According to HISS, CsScTl2Cl6 in R3 has a theoretical width of the largest electronic gap close to EF of 5.213 eV and a theoretical energy gap between occupied and unoccupied states of 5.213 eV.
At the HSE06 level, Li substituting for Hg in HgZn2SSe2 in P3m1, no. 156 (1 in 4) (remark: doubtful) shows a theoretical width of the largest electronic gap close to EF of 1.455 eV, a total magnetization of the cell of 0.000 μ_B and a maximum spin magnetic moment on a single atom of 0.000 μ_B.
At the r2SCAN level, Si substituting for As (6-fold site) in a sheet of As2Se3 (6.25% Si) shows a theoretical width of the largest electronic gap close to EF of 0.610 eV and a theoretical energy gap between occupied and unoccupied states of 0.000 eV.
At the PBEsol level, Au substituting for Ag in potassium silver fluoride (KAgF4) in I4/mcm, no. 140 (1 in 4) (remark: doubtful) shows a theoretical width of the largest electronic gap close to EF of 2.493 eV.
When Cu2ZnSiTe4 (I-42m) is measured, the band gap is 1.47 eV (stannite, 300 K, direct). At the DD-r2SCANH level, stannite-type Cu2ZnSiTe4 shows a theoretical width of the largest electronic gap close to EF of 0.970 eV and a theoretical energy gap between occupied and unoccupied states of 0.970 eV.
In the lab, YNbO4 (C2/c) shows an optical gap of 4.4 eV (at an unstated temperature, from Tauc plots of transmittance, on a single crystal). At the HSE06 level, Re substituting for Nb in tetragonal YNbO4 in I4_1/a, no. 88 (1 in 8) (remark: doubtful) shows a theoretical width of the largest electronic gap close to EF of 2.506 eV.
At the HSE06 level, Ba substituting for Sr (10-fold site) in Sr4OCl6 in P6_3mc, no. 186 (1 in 16) shows a theoretical width of the largest electronic gap close to EF of 5.989 eV and a theoretical energy gap between occupied and unoccupied states of 5.989 eV.
As measured, PbCl2 (Pnma) has a band gap of 4.86 eV (probably a direct gap, at an unstated temperature, from optical spectra, on microcrystals embedded in NaCl). According to TASK, cotunnite (PbCl2) in Pnma has a theoretical width of the largest electronic gap close to EF of 5.426 eV and a theoretical energy gap between occupied and unoccupied states of 5.426 eV.
According to rVV10, Ga8Se3S5 in P1, no. 1 has a theoretical width of the largest electronic gap close to EF of 0.756 eV and a theoretical energy gap between occupied and unoccupied states of 0.756 eV.
According to HSE06+D3(BJ), a neutral Se-on-Ga antisite (site 1 of 4) in Ga4TeSe3 in P2_1/m, no. 11 (32-atom cell) (remark: doubtful) has a theoretical width of the largest electronic gap close to EF of 0.722 eV.
Experiment gives Ba2ThCu2S5 (C2/m) a band gap of 1.86 eV (single crystal, single-crystal optical measurement). According to r2SCAN+D3(BJ), Ba2ThCu2S5 in C2/m has a theoretical width of the largest electronic gap close to EF of 1.034 eV and a theoretical energy gap between occupied and unoccupied states of 1.034 eV.
According to HSE06, a neutral H interstitial in GaAl6As6Sb in Cm (42-atom cell) has a theoretical width of the largest electronic gap close to EF of 1.706 eV and a theoretical energy gap between occupied and unoccupied states of 0.000 eV.
According to rev-vdW-DF2, scandium indium aluminum nitride (Sc2InAl3N6) in Pmm2, no. 25 has a theoretical width of the largest electronic gap close to EF of 1.288 eV and a theoretical energy gap between occupied and unoccupied states of 1.288 eV.
According to DD-r2SCANH, MgCN2 in R-3m, no. 166 has a theoretical width of the largest electronic gap close to EF of 6.631 eV and a theoretical energy gap between occupied and unoccupied states of 6.631 eV.
At the PBEsol level, a neutral Bi vacancy in strontium aluminum bismuth oxide (Sr2AlBiO6) in P2_1/c, no. 14 (40-atom cell) (remark: doubtful: two programs disagree under PBEsol) shows a theoretical width of the largest electronic gap close to EF of 0.868 eV.
According to LDA, a neutral Cd vacancy in cadmium indium gallium oxide (CdInGaO4) in Cm, no. 8 (28-atom cell) has a theoretical width of the largest electronic gap close to EF of 0.455 eV and a theoretical energy gap between occupied and unoccupied states of 0.000 eV.
According to r2SCAN+D3(BJ)-ATM, Cl substituting for O (site 5 of 8) in magnesium scandium gallium oxide (Mg2Sc3GaO8) in Cm, no. 8 (1 in 16) has a theoretical width of the largest electronic gap close to EF of 3.804 eV and a theoretical energy gap between occupied and unoccupied states of 0.000 eV.
According to HSE06, TbAl3B4O12 in R32 (remark: doubtful) has a theoretical width of the largest electronic gap close to EF of 6.364 eV.
According to HSE03, Co substituting for Fe in calcite-type FeBO3 in R-3c (1 in 8) (remark: doubtful) has a theoretical width of the largest electronic gap close to EF of 2.144 eV and a theoretical energy gap between occupied and unoccupied states of 2.144 eV.
According to HSE06, indium aluminum antimonide (In3AlSb4) in R3m, no. 160 has a theoretical width of the largest electronic gap close to EF of 0.661 eV and a theoretical energy gap between occupied and unoccupied states of 0.661 eV.
At the r2SCAN level, a neutral In vacancy (next to 3 As and 1 P) in In2Ga2PAs3 in Pm, no. 6 (32-atom cell) shows a theoretical width of the largest electronic gap close to EF of 0.449 eV and a theoretical energy gap between occupied and unoccupied states of 0.000 eV.
According to HSE06, sodium lithium zinc oxide (NaLiZnO2) in C2/m, no. 12 has a theoretical width of the largest electronic gap close to EF of 3.427 eV and a theoretical energy gap between occupied and unoccupied states of 3.427 eV.
When Sr2Sb2O2S3 (P21/c) is measured, the band gap is 2.44 eV (powder, diffuse reflectance). At the DSH level, Sr2Sb2O2S3 in C2/m, no. 12 shows a theoretical width of the largest electronic gap close to EF of 1.820 eV and a theoretical energy gap between occupied and unoccupied states of 1.820 eV.
At the HSE06 level, Te substituting for I (next to 3 Cs, 1 In and 2 Rb) in cesium rubidium indium iodide (Cs2RbInI4) in P2/m, no. 10 (1 in 16) shows a theoretical width of the largest electronic gap close to EF of 1.807 eV, a theoretical energy gap between occupied and unoccupied states of 1.225 eV, a total magnetization of the cell of 1 μ_B and a maximum spin magnetic moment on a single atom of 0.253 μ_B.
At the HSE06+D3(BJ) level, O1-NiO2 in P-3m1 shows a theoretical width of the largest electronic gap close to EF of 2.557 eV and a theoretical energy gap between occupied and unoccupied states of 2.557 eV.
According to B3LYP, Ge substituting for S (site 3 of 6) in HP2-SiS2 in P2_1/c, no. 14 (1 in 24) has a theoretical width of the largest electronic gap close to EF of 3.203 eV and a theoretical energy gap between occupied and unoccupied states of 3.203 eV.
Experiment gives undoped BaCu2S2 (phase not stated) a band gap of 2.3 eV. At the HSE06 level, Sr substituting for Ba in barium copper sulfide (BaCu2S2) in I4/mmm, no. 139 (1 in 5) (remark: doubtful) shows a theoretical width of the largest electronic gap close to EF of 1.610 eV.
At the HSE06 level, a neutral Te vacancy (site 1 of 4) in Cd7SSe2Te4 in Cm, no. 8 (28-atom cell) shows a theoretical width of the largest electronic gap close to EF of 1.563 eV and a theoretical energy gap between occupied and unoccupied states of 1.563 eV.
At the HSE06 level, B substituting for Ge (site 1 of 9) in Ge9Si5 in Imm2, no. 44 (1 in 18) shows a theoretical width of the largest electronic gap close to EF of 0.733 eV and a theoretical energy gap between occupied and unoccupied states of 0.000 eV.
Experimentally, undoped Sr2SnO4 (Cmce) has an optical gap of 4.6 eV (roughly, at an unstated temperature, by optical absorption). According to HSE06, Ga substituting for Sn in strontium tin oxide (Sr2SnO4) in P4_2/ncm, no. 138 (1 in 4) (remark: doubtful: the cell isn't fully relaxed) has a theoretical width of the largest electronic gap close to EF of 3.765 eV, a theoretical energy gap between occupied and unoccupied states of 0.472 eV, a total magnetization of the cell of 1 μ_B and a maximum spin magnetic moment on a single atom of 0.330 μ_B.
Experiment gives undoped BP (phase not stated) a band gap of 2.1 eV (approximate value). According to rev-vdW-DF2, Au substituting for B in wurtzite BP (1 in 36) has a theoretical width of the largest electronic gap close to EF of 0.452 eV and a theoretical energy gap between occupied and unoccupied states of 0.000 eV.
At the N12 level, a neutral Cs-on-Rb antisite (next to 4 As, 2 Cs, 4 Cu and 4 Rb) in CsRb3Cu2As2 in Pm (32-atom cell) shows a theoretical width of the largest electronic gap close to EF of 0.798 eV and a theoretical energy gap between occupied and unoccupied states of 0.798 eV.